Relaxed structures from a DFT study of interstitial Li in Sb2S3 (Pnma)

They can include metastable forms and reference structures, such as a clean host or a free molecule. Learned potentials proposed many of the starting structures, and made any amorphous part.

A periodic cell (1 Li, 36 S and 24 Sb atoms, charge +1), relaxed in r2SCAN+rVV10:
61
Lattice="0 0 -11.2231 0 -11.4668 0 -11.522 0 0" pbc="T T T"
Sb -11.503 -10.287 -11.21
Sb -7.643 -10.347 -11.196
Sb -3.8 -10.311 -11.167
Sb -1.865 -6.949 -10.495
Sb -5.665 -6.922 -10.38
S -9.621 -1.421 -10.157
S -5.79 -1.444 -10.181
S -1.945 -1.428 -10.196
Sb -9.564 -6.896 -10.134
S -9.526 -9.209 -9.382
S -5.716 -9.19 -9.415
S -1.852 -9.176 -9.437
Sb -7.704 -2.52 -8.857
Sb -3.866 -2.536 -8.945
Sb -0.027 -2.529 -8.932
S -3.78 -6.259 -8.677
S -11.449 -6.253 -8.598
S -7.631 -6.24 -8.567
S -7.688 -0.497 -7.378
S -3.848 -0.522 -7.406
S -0.031 -0.516 -7.39
Sb -11.461 -8.318 -7.063
Sb -7.6 -8.306 -7.069
Sb -3.776 -8.285 -7.149
S -9.61 -3.405 -6.645
S -5.76 -3.41 -6.63
S -1.946 -3.431 -6.617
S -5.669 -7.19 -5.858
S -1.852 -7.174 -5.878
S -9.529 -7.219 -5.815
Sb -1.957 -1.137 -5.652
Sb -9.638 -1.151 -5.632
Sb -5.771 -1.143 -5.632
Sb -0.117 -4.506 -4.951
Sb -7.698 -4.493 -4.928
Sb -3.875 -4.55 -4.847
S -7.641 -10.058 -4.52
S -3.782 -10.064 -4.535
S -11.504 -10.046 -4.526
S -3.864 -2.284 -3.865
S -0.022 -2.263 -3.905
S -7.679 -2.247 -3.898
Sb -9.567 -8.976 -3.269
Sb -5.711 -8.974 -3.245
Sb -1.896 -8.941 -3.247
S -9.631 -5.048 -3.178
S -5.796 -5.191 -3.112
S -1.922 -5.183 -3.127
S -9.559 -10.977 -1.731
S -5.683 -10.993 -1.717
S -1.884 -10.954 -1.719
Sb -5.735 -3.168 -1.614
Sb -1.907 -3.177 -1.575
Sb -9.618 -3.049 -1.586
Li -8.565 -6.157 -1.485
S -7.488 -8.128 -1.018
S -11.474 -8.022 -0.967
S -3.785 -8.014 -0.922
S -11.475 -4.258 -0.335
S -3.819 -4.289 -0.33
S -7.699 -4.228 -0.322

A periodic cell (1 Li, 72 S and 48 Sb atoms, charge -1), relaxed in r2SCAN+rVV10:
121
Lattice="0 11.4668 -11.2231 0 -11.4668 -11.2231 -11.522 0 -11.2231" pbc="T T T"
Sb -10.609 2.088 -29.077
Sb -9.579 -1.09 -28.172
Sb -11.514 -4.55 -27.285
S -7.553 1.486 -26.94
S -7.647 -2.278 -26.326
S -9.578 -5.2 -25.555
Sb -9.453 2.586 -25.511
S -9.597 6.252 -25.536
S -9.55 0.469 -24.223
S -5.676 0.514 -24.183
Sb -9.587 -3.158 -24.077
Sb -5.762 -3.195 -24.052
S -11.482 3.418 -23.515
S -7.673 3.38 -23.533
S -7.674 -4.266 -22.765
S -11.516 -4.212 -22.825
S -7.698 7.18 -22.751
Sb -7.638 1.159 -22.421
Sb -3.808 1.193 -22.439
Sb -11.513 -10.205 -22.308
Sb -9.595 4.54 -21.712
Sb -5.635 4.6 -21.59
Sb -9.603 -6.783 -21.515
S -1.917 -1.451 -21.383
S -9.576 -1.432 -21.407
S -5.746 -1.442 -21.382
S -9.614 10 -21.38
S -9.561 -9.138 -20.721
S -9.585 2.278 -20.742
S -5.795 2.293 -20.726
S -1.877 2.399 -20.655
Sb -7.671 -2.567 -20.174
Sb -11.51 -2.548 -20.173
Sb -11.518 8.831 -20.222
Sb -3.835 -2.555 -20.115
Sb -7.675 8.885 -20.088
S -3.806 -6.276 -19.963
S -11.487 -6.064 -20.007
S -11.514 5.187 -19.987
S -7.697 5.213 -19.936
S -3.862 5.199 -19.856
S -7.634 -6.297 -19.846
Li -0.933 3.707 -18.793
S -0.047 -0.622 -18.614
S -11.517 -0.531 -18.624
S -7.691 -0.545 -18.621
S -3.845 -0.537 -18.596
S -7.681 10.951 -18.636
Sb -11.508 3.19 -18.432
Sb -7.74 3.203 -18.42
Sb -7.573 -8.336 -18.156
Sb -3.987 3.167 -18.199
S -5.762 8.033 -17.869
S -9.609 -3.465 -17.845
S -5.766 -3.455 -17.836
S -1.937 -3.464 -17.811
S -9.594 8.032 -17.84
S -1.861 -7.154 -17.16
S -9.639 4.293 -17.151
S -9.458 -7.21 -17.072
S -5.571 -7.132 -17.071
S -5.917 4.319 -17.081
Sb -9.618 -1.189 -16.871
Sb -5.794 -1.18 -16.875
S -2.23 4.287 -16.939
Sb -1.965 -1.204 -16.809
Sb -5.729 10.273 -16.835
Sb -11.501 -4.575 -16.122
Sb -7.67 -4.58 -16.051
Sb -3.843 -4.568 -16.073
Sb -7.675 6.93 -16.102
Sb -3.805 6.871 -16.068
S -3.759 -10.051 -15.787
S -11.518 1.404 -15.771
S -3.905 1.409 -15.774
S -7.73 1.414 -15.746
S -0.004 1.38 -15.611
S -11.512 -2.326 -15.112
S -7.693 -2.304 -15.094
S -3.864 -2.29 -15.091
S -0.011 -2.299 -15.056
S -3.836 9.183 -15.103
Sb -2.028 2.643 -14.625
Sb -1.881 -8.962 -14.476
Sb -5.632 -8.918 -14.468
Sb -9.618 2.496 -14.475
Sb -5.842 2.515 -14.424
S -5.77 -5.211 -14.299
S -1.926 -5.21 -14.316
S -5.759 6.245 -14.316
S -1.921 6.28 -14.323
S -5.769 0.471 -12.984
S -1.937 0.54 -13.045
S -1.894 -10.932 -12.931
Sb -1.924 -3.144 -12.862
S -9.641 0.53 -12.925
Sb -9.594 -3.178 -12.816
Sb -5.775 -3.191 -12.77
Sb -1.943 8.305 -12.807
S -7.647 3.403 -12.259
S -3.813 -8.013 -12.191
S 0 -7.969 -12.16
S -3.868 3.424 -12.237
S -3.849 -4.27 -11.535
S -3.829 7.188 -11.537
S -0.01 7.195 -11.546
Sb -3.853 1.148 -11.262
Sb -0.051 1.142 -11.331
Sb -7.699 1.181 -11.193
Sb -1.803 -6.815 -10.481
Sb -1.958 4.539 -10.501
Sb -5.81 4.532 -10.448
S -1.918 -1.432 -10.187
S -5.764 -1.463 -10.146
S -5.739 2.261 -9.496
S -1.895 2.268 -9.546
Sb -3.825 -2.563 -8.935
S -3.818 -0.541 -7.392
Sb -3.769 3.2 -7.157
S -1.901 -3.472 -6.622
Sb -1.921 -1.187 -5.654

A periodic cell (1 Li, 36 S and 24 Sb atoms, charge -1), relaxed in r2SCAN+rVV10 with forces of up to 0.11 eV/Å left:
61
Lattice="0 0 -11.2231 0 -11.4668 0 -11.522 0 0" pbc="T T T"
Sb -7.678 -10.319 -11.21
Sb -9.574 -6.952 -10.617
Sb -5.731 -6.953 -10.61
Sb -1.891 -6.904 -10.399
S -10.182 -1.405 -10.399
S -5.212 -1.363 -10.439
S -1.932 -1.582 -10.108
Sb -7.707 -1.575 -9.577
S -9.572 -9.187 -9.518
S -5.752 -9.183 -9.509
S -1.899 -9.162 -9.406
Sb -3.83 -2.675 -8.955
Sb -0.075 -2.708 -8.917
S -7.661 -6.32 -8.789
S -11.482 -6.265 -8.71
S -3.827 -6.26 -8.708
Li -7.691 -3.993 -8.106
S -0.035 -0.655 -7.365
S -3.85 -0.645 -7.361
S -7.709 -0.29 -7.326
Sb -11.477 -8.286 -7.216
Sb -7.648 -8.274 -7.152
Sb -3.813 -8.281 -7.216
S -9.554 -3.49 -6.585
S -5.825 -3.493 -6.594
S -1.93 -3.532 -6.52
S -9.564 -7.169 -5.914
S -5.726 -7.168 -5.922
S -1.877 -7.223 -5.914
Sb -9.629 -1.202 -5.679
Sb -5.796 -1.201 -5.688
Sb -1.948 -1.244 -5.581
Sb -11.516 -4.605 -4.826
Sb -3.837 -4.605 -4.84
Sb -7.675 -4.602 -4.71
S -11.512 -10.073 -4.563
S -3.869 -10.053 -4.572
S -7.683 -9.996 -4.511
S -11.512 -2.324 -3.87
S -3.88 -2.328 -3.875
S -7.687 -2.323 -3.771
Sb -1.924 -8.998 -3.336
Sb -9.607 -8.935 -3.249
Sb -5.761 -8.912 -3.248
S -1.917 -5.229 -3.108
S -9.613 -5.238 -3.029
S -5.742 -5.249 -3.036
S -9.603 -10.982 -1.751
S -5.723 -10.966 -1.774
S -1.91 -11.015 -1.801
Sb -9.626 -3.158 -1.574
Sb -5.706 -3.165 -1.598
Sb -1.905 -3.242 -1.512
S -7.666 -7.832 -1.134
S -11.519 -7.999 -1.036
S -3.814 -7.995 -1.04
S -3.807 -4.39 -0.323
S -0.013 -4.393 -0.316
S -7.668 -4.096 -0.247
Sb -11.519 -10.298 -0.032
Sb -3.839 -10.302 -0.048

A periodic cell (1 Li, 72 S and 48 Sb atoms, charge -1), relaxed in r2SCAN+rVV10:
121
Lattice="0 11.4668 -11.2231 0 -11.4668 -11.2231 -11.522 0 -11.2231" pbc="T T T"
Sb -11.517 3.218 -29.69
Sb -9.596 -1.151 -28.269
S -11.517 1.427 -27.048
S -7.685 1.453 -27.018
S -11.477 -2.278 -26.397
S -7.69 -2.242 -26.406
Sb -9.608 2.536 -25.772
S -9.584 -5.179 -25.583
S -9.624 6.184 -25.447
S -9.605 0.523 -24.236
S -5.761 0.524 -24.235
Sb -9.588 -3.165 -24.071
Sb -5.799 -3.162 -24.062
S -7.686 3.454 -23.497
S -11.441 -4.287 -22.767
S -7.69 -4.226 -22.762
S -7.688 7.295 -22.682
Sb -7.684 1.198 -22.497
Sb -3.848 1.196 -22.489
Sb -9.553 -6.922 -21.816
Sb -9.64 4.559 -21.742
Sb -5.723 4.56 -21.743
S -10.206 10.092 -21.605
S -9.541 -1.384 -21.359
S -5.83 -1.388 -21.362
S -2.139 -1.433 -21.39
S -9.606 -9.166 -20.744
S -9.601 2.307 -20.739
S -5.768 2.309 -20.739
S -1.942 2.326 -20.681
Sb -11.398 -2.529 -20.104
Sb -7.685 -2.517 -20.092
Sb -3.969 -2.528 -20.104
S -7.682 -6.232 -20.019
S -3.84 -6.235 -19.954
S -7.685 5.141 -19.968
S -11.509 5.221 -19.942
S -3.861 5.221 -19.944
Li -7.691 7.461 -19.356
S -7.696 11.233 -18.707
S -0.137 -0.564 -18.631
Sb -7.677 -8.219 -18.466
S -11.459 -0.552 -18.526
S -7.687 -0.557 -18.496
S -3.918 -0.55 -18.525
Sb -11.519 3.188 -18.446
Sb -3.848 3.194 -18.439
Sb -7.685 3.17 -18.335
S -9.616 8.048 -17.993
S -5.763 8.047 -17.997
S -2.013 -3.466 -17.751
S -9.58 -3.48 -17.709
S -5.797 -3.481 -17.709
S -9.602 -7.154 -17.178
S -5.758 -7.15 -17.176
S -1.912 -7.191 -17.167
S -1.936 4.278 -17.163
S -9.599 4.299 -17.143
S -5.773 4.302 -17.141
Sb -5.775 10.316 -17.051
Sb -1.917 -1.182 -16.79
Sb -9.618 -1.207 -16.749
Sb -5.769 -1.207 -16.75
Sb -11.519 -4.586 -16.05
Sb -3.868 -4.59 -16.051
Sb -0.028 -4.554 -16.136
Sb -7.692 6.936 -16.062
Sb -3.837 6.912 -16.138
Sb -7.691 -4.631 -15.921
S -3.858 -10.041 -15.824
S -7.687 1.475 -15.753
S -3.853 1.452 -15.776
S -3.908 9.194 -15.183
S -3.848 -2.346 -14.999
S -7.689 -2.359 -14.933
Sb -1.94 -8.938 -14.558
Sb -1.915 2.528 -14.561
Sb -5.769 -8.93 -14.548
Sb -9.614 2.562 -14.47
Sb -5.766 2.564 -14.471
S -5.791 6.293 -14.359
S -1.834 -5.223 -14.346
S -2.022 6.251 -14.345
S -5.752 -5.284 -14.226
S -1.951 -10.95 -13.025
S -9.62 0.504 -12.998
S -5.757 0.504 -12.995
S -1.897 0.514 -13.03
Sb -9.662 -3.202 -12.783
Sb -5.716 -3.199 -12.783
Sb -1.858 -3.214 -12.813
Sb -2.003 8.255 -12.805
S -0.014 -7.974 -12.284
S -3.836 3.49 -12.285
S -7.685 3.629 -12.345
S -3.845 -8.005 -12.239
S -0.001 3.459 -12.241
S -3.727 -4.351 -11.562
S -0.129 7.122 -11.559
S -3.937 7.183 -11.538
Sb -0.003 -10.273 -11.274
Sb -3.853 1.185 -11.277
Sb -0.003 1.193 -11.271
Sb -7.69 1.121 -11.22
Sb -5.801 4.536 -10.601
Sb -1.882 -6.875 -10.439
S -5.162 -1.379 -10.393
Sb -1.955 4.584 -10.437
S -1.709 -1.434 -10.165
Sb -7.685 -1.64 -9.643
S -5.766 2.293 -9.525
S -1.903 2.318 -9.455
Sb -3.615 -2.605 -8.99
Sb -0.232 8.87 -8.98
S -0.007 -6.226 -8.728
S -3.721 -0.57 -7.413
Sb -3.844 3.214 -7.242
S -1.842 -3.468 -6.529
Sb -1.942 -1.184 -5.567
S -0.002 1.452 -4.555
S -0.008 -2.34 -3.78

A periodic cell (72 S and 48 Sb atoms), relaxed in r2SCAN+rVV10:
120
Lattice="0 11.4668 -11.2231 0 -11.4668 -11.2231 -11.522 0 -11.2231" pbc="T T T"
Sb -11.52 3.186 -29.615
Sb -9.599 -1.164 -28.075
S -7.683 1.446 -26.992
S -7.683 -2.283 -26.324
Sb -9.607 2.54 -25.723
S -9.593 -5.211 -25.543
S -9.616 6.242 -25.52
S -9.599 0.521 -24.2
S -5.762 0.52 -24.2
Sb -9.603 -3.198 -24.012
Sb -5.773 -3.204 -24.009
S -11.517 -8.04 -23.434
S -7.682 3.449 -23.435
S -11.51 -4.294 -22.741
S -7.687 -4.302 -22.742
S -7.684 7.18 -22.748
Sb -7.682 1.179 -22.453
Sb -3.833 1.168 -22.451
Sb -11.513 -10.302 -22.449
Sb -9.6 -6.92 -21.662
Sb -9.596 4.562 -21.684
Sb -5.76 4.562 -21.683
S -9.594 -1.442 -21.375
S -5.768 -1.443 -21.375
S -1.931 -1.438 -21.373
S -9.616 10.017 -21.373
S -9.603 -9.188 -20.68
S -9.603 2.298 -20.694
S -5.758 2.298 -20.694
S -1.919 2.288 -20.692
Sb -11.52 -2.538 -20.115
Sb -7.679 -2.542 -20.117
Sb -3.837 -2.539 -20.115
Sb -7.68 8.918 -20.107
S -11.516 -6.265 -19.923
S -7.681 -6.259 -19.917
S -3.844 -6.263 -19.921
S -7.682 5.208 -19.93
S -3.837 5.209 -19.929
S -11.511 -0.524 -18.582
S -7.684 -0.528 -18.579
S -3.856 -0.523 -18.582
S -0.019 -0.516 -18.594
S -7.683 10.956 -18.604
Sb -7.677 -8.277 -18.392
Sb -11.516 3.191 -18.404
Sb -7.68 3.183 -18.411
Sb -3.84 3.191 -18.405
S -9.599 -3.457 -17.799
S -5.763 -3.456 -17.799
S -1.927 -3.444 -17.82
S -9.606 8.04 -17.848
S -5.759 8.04 -17.846
S -9.601 -7.184 -17.128
S -5.757 -7.184 -17.128
S -1.914 -7.178 -17.133
S -9.595 4.284 -17.138
S -5.766 4.283 -17.14
S -1.921 4.287 -17.136
Sb -9.607 -1.183 -16.834
Sb -5.758 -1.182 -16.836
Sb -1.913 -1.177 -16.837
Sb -5.764 10.303 -16.85
Sb -11.514 -4.567 -16.064
Sb -3.854 -4.566 -16.062
Sb -0.013 -4.566 -16.056
Sb -7.686 6.917 -16.082
Sb -3.836 6.899 -16.058
Sb -7.683 -4.569 -16.032
S -3.838 -10.018 -15.761
S -11.517 1.437 -15.76
S -7.682 1.427 -15.765
S -3.846 1.437 -15.76
S -0.003 1.449 -15.763
S -3.835 -2.304 -15.066
S -0.002 -2.292 -15.086
S -3.842 9.173 -15.087
S -7.684 -2.31 -15.045
Sb -5.762 -8.929 -14.501
Sb -1.914 -8.927 -14.493
Sb -9.598 2.531 -14.504
Sb -5.77 2.532 -14.505
Sb -1.93 2.539 -14.494
S -5.746 -5.226 -14.295
S -1.907 -5.219 -14.305
S -1.935 6.246 -14.307
S -5.773 6.254 -14.321
S -1.914 -10.952 -12.976
S -9.6 0.509 -12.977
S -5.759 0.51 -12.977
S -1.924 0.515 -12.976
Sb -9.614 -3.191 -12.793
Sb -5.759 -3.191 -12.795
Sb -1.915 -3.195 -12.789
Sb -1.938 8.269 -12.789
S -3.834 -8.032 -12.214
S -7.68 3.442 -12.213
S -3.845 3.429 -12.211
S -0.007 3.435 -12.214
S -3.823 -4.281 -11.516
S -3.86 7.169 -11.517
S -0.024 7.184 -11.517
Sb -7.682 1.179 -11.226
Sb -3.849 1.168 -11.226
Sb -0.01 1.169 -11.228
Sb -1.918 -6.913 -10.456
Sb -1.914 4.554 -10.451
Sb -5.754 4.549 -10.44
S -5.748 -1.449 -10.151
S -1.91 -1.437 -10.15
S -5.755 2.282 -9.458
S -1.918 2.287 -9.469
Sb -3.83 -2.538 -8.893
Sb -0.009 8.928 -8.892
S -0.003 5.21 -8.703
S -3.825 -0.516 -7.369
Sb -3.832 3.187 -7.167
S -1.915 -3.444 -6.597
Sb -1.928 -1.178 -5.613
S -0.009 -2.306 -3.842

A periodic cell (1 Li, 36 S and 24 Sb atoms, charge -1), relaxed in r2SCAN+rVV10 with forces of up to 0.16 eV/Å left:
61
Lattice="0 0 -11.2231 0 -11.4668 0 -11.522 0 0" pbc="T T T"
Sb -1.869 -6.913 -10.374
Sb -9.615 -6.871 -10.264
Sb -5.668 -6.87 -10.281
S -9.614 -1.517 -10.221
S -5.758 -1.519 -10.219
S -1.931 -1.457 -10.249
S -1.89 -9.159 -9.376
S -9.613 -9.124 -9.257
S -5.654 -9.131 -9.274
Sb -3.815 -2.583 -8.983
Sb -0.025 -2.575 -8.973
Sb -7.688 -2.592 -8.919
S -7.635 -6.194 -8.536
S -3.777 -6.219 -8.521
S -0.001 -6.229 -8.523
S -7.675 -0.568 -7.467
S -3.817 -0.548 -7.458
S -0.004 -0.542 -7.465
Sb -7.632 -8.362 -7.328
Sb -3.756 -8.348 -7.15
Sb -0.019 -8.376 -7.139
S -9.601 -3.441 -6.716
S -5.737 -3.437 -6.713
S -1.904 -3.441 -6.637
S -9.509 -7.266 -5.875
S -5.756 -7.267 -5.85
S -1.878 -7.19 -5.809
Sb -9.615 -1.183 -5.695
Sb -5.722 -1.183 -5.69
Sb -1.916 -0.935 -5.631
Sb -7.656 -4.538 -4.991
Sb -3.731 -4.511 -5.021
Sb -0.09 -4.512 -5.04
S -7.662 -10.226 -4.707
S -3.699 -10.196 -4.669
S -0.119 -10.173 -4.721
S -7.665 -2.29 -3.97
S -11.475 -2.292 -3.934
S -3.855 -2.278 -3.946
Sb -6.087 -8.681 -3.567
Sb -9.203 -8.635 -3.606
Sb -1.897 -8.992 -3.519
S -9.564 -5.186 -3.195
S -5.74 -5.16 -3.191
S -1.906 -5.155 -3.212
Li -7.651 -6.233 -2.156
S -1.872 -10.928 -1.735
S -9.512 -10.83 -1.728
S -5.836 -10.834 -1.735
Sb -9.578 -3.178 -1.668
Sb -5.712 -3.16 -1.634
Sb -1.884 -3.161 -1.64
S -11.464 -7.912 -0.852
S -3.834 -7.917 -0.891
S -7.64 -7.967 -0.565
S -7.633 -4.355 -0.419
S -11.497 -4.297 -0.409
S -3.796 -4.3 -0.4
Sb -11.479 -10.245 -0.084
Sb -3.87 -10.232 -0.095
Sb -7.695 -10.387 -0.039

A periodic cell (1 Li, 72 S and 48 Sb atoms, charge -1), relaxed in r2SCAN+rVV10:
121
Lattice="0 11.4668 -11.2231 0 -11.4668 -11.2231 -11.522 0 -11.2231" pbc="T T T"
Sb -11.497 3.167 -29.582
Sb -9.629 -1.146 -28.034
S -7.685 1.427 -26.873
S -7.682 -2.291 -26.296
S -9.601 -5.213 -25.551
Sb -9.615 2.532 -25.627
S -9.589 6.283 -25.489
Sb -5.743 -3.198 -24.053
S -9.655 0.496 -24.129
S -5.707 0.496 -24.133
Sb -9.631 -3.194 -24.042
S -7.684 3.394 -23.416
S -11.446 -7.906 -23.259
S -7.686 -4.337 -22.77
S -11.513 7.174 -22.719
S -7.688 7.163 -22.703
Sb -11.435 -10.23 -22.463
Sb -7.689 1.16 -22.41
Sb -3.744 1.169 -22.432
Sb -9.676 4.55 -21.602
Sb -5.682 4.547 -21.596
Sb -9.607 -6.845 -21.404
S -9.614 -1.504 -21.371
S -5.754 -1.494 -21.363
S -1.922 -1.45 -21.374
S -9.601 9.999 -21.335
S -9.586 2.269 -20.639
S -5.783 2.27 -20.631
S -1.908 2.295 -20.598
S -9.652 -9.077 -20.363
Sb -3.829 -2.59 -20.159
Sb -7.677 -2.588 -20.068
Sb -7.685 8.921 -20.04
S -7.688 5.211 -19.865
S -11.475 5.178 -19.822
S -3.896 5.18 -19.813
S -7.686 -6.161 -19.655
S -3.732 -6.189 -19.722
S -7.689 -0.558 -18.62
S -3.828 -0.576 -18.598
S -0.01 -0.493 -18.571
Sb -7.684 3.1 -18.577
S -7.683 10.961 -18.546
Sb -7.679 -8.269 -18.292
Sb -3.799 3.084 -18.268
S -9.587 -3.472 -17.827
S -5.777 -3.462 -17.829
S -1.931 -3.446 -17.789
S -9.626 8.061 -17.82
S -5.744 8.054 -17.821
S -9.538 4.22 -17.093
S -5.836 4.207 -17.089
S -9.652 -7.214 -16.994
S -5.712 -7.205 -17
S -1.833 -7.161 -17.005
S -2.007 4.292 -17.014
Sb -9.588 -1.211 -16.827
Sb -5.766 -1.202 -16.829
Sb -1.996 -1.097 -16.806
Sb -5.724 10.316 -16.81
Sb -0.16 -4.525 -16.138
Sb -7.692 6.943 -16.122
Sb -3.698 6.936 -16.149
Sb -11.479 -4.586 -16.028
Sb -7.693 -4.587 -16.047
Sb -3.906 -4.573 -16.032
S -7.708 1.256 -15.916
S -3.662 1.328 -15.916
S -3.857 -10.064 -15.688
S -0.002 1.404 -15.671
S -11.495 -2.283 -15.089
S -7.688 -2.293 -15.105
S -3.877 -2.273 -15.089
S 0 -2.312 -15.03
S -3.852 9.146 -15.027
Sb -6.164 2.837 -14.809
Sb -9.222 2.868 -14.808
Sb -1.872 -8.924 -14.652
Sb -1.991 2.545 -14.631
Sb -5.76 -8.937 -14.408
S -5.779 -5.181 -14.268
S -1.967 -5.187 -14.305
S -5.778 6.25 -14.327
S -1.884 6.269 -14.307
Li -7.687 5.275 -13.257
S -1.808 -10.902 -12.92
S -2.041 0.566 -12.914
S -9.496 0.665 -12.93
S -5.877 0.653 -12.93
Sb -1.951 -3.166 -12.769
Sb -1.91 8.292 -12.777
Sb -9.599 -3.165 -12.702
Sb -5.782 -3.167 -12.701
S -3.812 -8.009 -12.115
S -0.035 3.456 -12.12
S -3.931 3.562 -12.04
S -7.672 3.511 -11.709
S -3.862 -4.294 -11.495
S -0.036 -4.287 -11.535
S -3.819 7.176 -11.537
Sb -7.688 1.056 -11.244
Sb -3.937 1.242 -11.235
Sb -0.103 1.171 -11.201
Sb -1.879 -6.91 -10.352
Sb -1.951 4.568 -10.347
S -1.927 -1.459 -10.154
Sb -5.749 4.631 -10.19
S -5.767 -1.475 -10.113
S -1.938 2.298 -9.383
S -5.7 2.401 -9.132
Sb -0.01 -2.601 -8.944
Sb -3.838 -2.543 -8.846
Sb -0.011 8.938 -8.841
S -0.105 -6.2 -8.498
S -0.017 -0.582 -7.387
S -3.838 -0.502 -7.356
Sb -3.867 3.175 -7.144
Sb -0.049 3.08 -7.031
S -1.918 -3.472 -6.564
Sb -1.835 -1.107 -5.603
S -0.214 1.318 -4.724

A periodic cell (1 Li, 36 S and 24 Sb atoms, charge +1), relaxed in HSE06:
61
Lattice="0 0 -11.2231 0 -11.4668 0 -11.522 0 0" pbc="T T T"
Sb -7.695 -10.251 -11.211
Sb -9.585 -6.911 -10.5
Sb -5.763 -6.914 -10.502
Sb -1.91 -6.855 -10.487
S -9.618 -1.473 -10.127
S -5.783 -1.478 -10.128
S -1.942 -1.486 -10.133
S -9.603 -9.147 -9.507
S -5.761 -9.15 -9.507
S -1.922 -9.095 -9.52
Sb -11.509 -2.57 -8.869
Sb -3.886 -2.572 -8.871
Sb -7.698 -2.545 -8.873
S -7.677 -6.261 -8.762
S -11.517 -6.231 -8.76
S -3.839 -6.235 -8.763
Li -1.926 -11.22 -8.508
S -7.689 -0.566 -7.323
S -3.831 -0.599 -7.331
S -0.025 -0.595 -7.333
Sb -11.503 -8.19 -7.208
Sb -7.664 -8.233 -7.231
Sb -3.829 -8.189 -7.207
S -1.917 -3.468 -6.554
S -9.617 -3.425 -6.588
S -5.745 -3.426 -6.587
S -9.575 -7.154 -5.955
S -5.753 -7.155 -5.954
S -1.904 -7.138 -5.944
Sb -9.551 -1.208 -5.559
Sb -5.822 -1.206 -5.565
Sb -1.925 -1.267 -5.49
Sb -11.503 -4.571 -4.865
Sb -3.836 -4.571 -4.863
Sb -7.67 -4.575 -4.834
S -7.704 -10.027 -4.565
S -3.863 -10.005 -4.58
S -0.021 -9.999 -4.583
S -7.683 -2.285 -3.901
S -11.518 -2.333 -3.848
S -3.844 -2.333 -3.849
Sb -9.625 -8.941 -3.326
Sb -5.78 -8.945 -3.327
Sb -1.941 -8.932 -3.33
S -9.566 -5.17 -3.112
S -5.778 -5.171 -3.112
S -1.911 -5.209 -3.124
S -9.609 -10.917 -1.772
S -5.771 -10.919 -1.772
S -1.929 -10.92 -1.801
Sb -1.903 -3.231 -1.632
Sb -9.579 -3.223 -1.526
Sb -5.748 -3.222 -1.528
S -7.686 -8.031 -1.006
S -3.842 -8.011 -1.035
S -0.006 -8.01 -1.038
S -11.508 -4.289 -0.328
S -7.661 -4.305 -0.288
S -3.817 -4.285 -0.324
Sb -11.512 -10.261 -0.111
Sb -3.882 -10.261 -0.105

A periodic cell (1 Li, 36 S and 24 Sb atoms, charge -1), relaxed in HSE06 with forces of up to 0.12 eV/Å left:
61
Lattice="0 0 -11.2231 0 -11.4668 0 -11.522 0 0" pbc="T T T"
Sb -5.746 -6.95 -10.485
Sb -9.574 -6.949 -10.483
Sb -1.897 -6.531 -10.55
S -5.822 -1.557 -10.159
S -9.595 -1.534 -10.153
S -1.942 -1.468 -10.221
S -9.625 -9.178 -9.489
S -5.733 -9.173 -9.477
S -1.911 -9.115 -9.541
Sb -3.841 -2.636 -8.924
Sb -0.02 -2.614 -8.922
Sb -7.72 -2.6 -8.763
S -7.678 -6.324 -8.726
S -11.514 -6.207 -8.726
S -3.818 -6.236 -8.732
Li -1.933 -11.214 -8.589
S -3.801 -0.599 -7.444
S -0.066 -0.586 -7.443
S -7.698 -0.515 -7.431
Sb -3.788 -8.237 -7.256
Sb -7.661 -8.299 -7.204
Sb -0.004 -8.212 -7.249
S -9.687 -3.387 -6.725
S -5.703 -3.385 -6.724
S -1.913 -3.494 -6.546
S -9.577 -7.215 -5.957
S -5.732 -7.227 -5.967
S -1.898 -7.178 -5.941
Sb -9.57 -1.183 -5.668
Sb -5.789 -1.183 -5.667
Sb -1.929 -1.27 -5.543
Sb -7.675 -4.611 -4.846
Sb -11.515 -4.508 -4.795
Sb -3.896 -4.524 -4.781
S -7.699 -10.045 -4.583
S -3.856 -10.029 -4.553
S -0.026 -10.023 -4.545
S -7.691 -2.22 -4.162
S -11.497 -2.246 -3.9
S -3.892 -2.241 -3.923
Sb -9.623 -8.961 -3.316
Sb -5.775 -8.962 -3.33
Sb -1.94 -8.929 -3.299
S -1.941 -5.195 -3.134
S -9.455 -5.04 -3.11
S -5.893 -5.04 -3.12
S -9.578 -10.941 -1.77
S -5.78 -10.933 -1.767
S -1.93 -10.9 -1.766
Sb -1.902 -3.319 -1.417
Sb -9.178 -3.049 -1.38
Sb -6.185 -3.014 -1.302
S -11.487 -8.004 -1.066
S -3.862 -7.987 -1.054
S -7.673 -8.049 -0.975
S -0.123 -4.446 -0.205
Sb -7.693 -10.329 -0.079
S -7.694 -4.519 -0.066
S -3.614 -4.451 -0.109
Sb -3.812 -10.197 -0.035
Sb -0.042 -10.196 -0.02
